With revPBE+D3, we obtain for perovskite BaZrS3 (space group Pnma) an a of 7.058 Å, a b lattice parameter of 9.932 Å and a c-axis lattice parameter of 6.940 Å. Experimentally, it has a = 7.076, b = 9.991, c = 7.027 Å (single crystal, 296 K, single-crystal X-ray diffraction, on the paper's own axes).